With DFT (PBE), we obtain for Co1 Ru1 Si2 [P4mm] a formation energy of -0.43 eV per atom.
With PET-OMat-S (machine-learned potential), we obtain for Cu4 La1 Pd1 [R3m] an elastic stiffness c44 of 34.88 GPa.
With PET-OMat-S (machine-learned potential), we obtain for Al1 O3 Ti1 [R3c] an elastic stiffness c44 of 84.32 GPa, a νH of 0.301, a polycrystalline P-wave velocity of 8.600 km s⁻¹, an isotropic aggregate VS of 4.587 km s⁻¹ and a Debye characteristic temperature from elastic data of 714.1 K.
With vdW-DF-C09, we obtain for brucite-type H₂NiO₂ a largest local magnetic moment (spin contribution) of 1.581 μ_B. Experimentally, it has an ordered moment of 2 μB (beta, brucite type, powder, for Ni, neutron diffraction).
Calculations on Mg5 O6 Zn1 [C2/m] (-1% (001) biaxial strain) with PET-MAD-S 1.6 (machine-learned potential) yield an energy relative to the unstrained structure of 2.290 meV/atom and a mean in-plane stress σ∥ (positive = tensile) of -3.991 GPa.
Calculations on O2 S1 Se1 Sr2 [Cc] with DFT (PBEsol) (remark: doubtful: the cells may differ in a second way, such as a distortion that only some of them made, so their differences needn't come from the stated change) yield an energy relative to the R3m ordering of -21.00 meV/atom.
With DFT (PBE), we obtain for NiCuAl [I4mm] (-2% biaxial strain in the (100) plane) an electronic density of states near the Fermi level (within about 0.2 eV) of 0.476 states/eV per atom, a ⟨vF⟩ of 6.286 10⁵ m/s, an energy relative to the unstrained structure of -0.269 meV/atom and a mean in-plane stress σ∥ (positive = tensile) of 0.016 GPa.
Calculations on C2 Si1 Ta1 [P6₃mc] with MACE-MPA-0 (machine-learned potential) (remark: without LO-TO splitting) yield a highest phonon wavenumber at q = 0 (without LO–TO splitting) of 621 1/cm.
With PET-OMAD-S (machine-learned potential), we obtain for γ-CuBr (-1% [111] uniaxial strain) a softest optical mode frequency at q = 0 (negative if unstable) of 141.3 1/cm.
With PW91, we obtain for Ge2 Ir1 Mo1 [P2₁] (-2.4% (001) biaxial strain) an electronic density of states near the Fermi level (within about 0.2 eV) of 0.596 states/eV per atom.
Calculations on ordered ZnSn₀.₅Ge₀.₅O₃ [R3] with DFT (PBEsol) yield a calculated band gap of 1.10 eV.
With DFT (PBE), we obtain for Ba1 O6 Ru1 Sr1 Ti1 [P4mm] (-2.25% biaxial (110) strain at constant perpendicular cell length) an electronic density of states near the Fermi level (within about 0.2 eV) of 0.368 states/eV per atom and a mean in-plane stress σ∥ (positive = tensile) of -10.01 GPa.
Calculations on In3PAsBi [Pm] (-0.8% biaxial strain in the (001) plane) with DFT (PBE) yield a lattice parameter along the a axis of 7.714 Å, a lattice parameter b of 4.419 Å, a unit-cell edge length c of 11.05 Å, a D_calc of 5.812 g/cc, a mean nearest-neighbor separation of 2.673 Å and a min. Bi–1NN distance of 2.857 Å.
Calculations on Ru3Pt [Imm2] with DFT (PBE) (remark: doubtful: it includes the strain energy of another functional's geometry) yield a formation energy of 0.07 eV per atom.
Calculations on βII-Li₃VO₄ with RPBE yield a formation energy of -2.35 eV per atom.
With DFT (PBE), we obtain for a nanosheet of Br1 I1 Nb1 O1 (in-plane strain: -0.75%, biaxial) a mh* (harmonic average over directions) of 5.443 m0, an energy relative to the unstrained structure of 1.018 meV/atom and an average in-plane stress σ2D (+ tensile, − compressive) of -0.580 N/m.